Co8Ni in I4/mmm; MACE-MPA-0 (machine-learned potential); atomic volume 10.9 A^3/atom
WSc6O12 in R-3, biaxial ε∥ = +1.2%, (0001) plane; DFT (PBEsol); atomic volume 11.4 A^3/atom [experiment: unstrained WSc6O12 (R-3): volume 11.66 Å³/atom (diffraction)]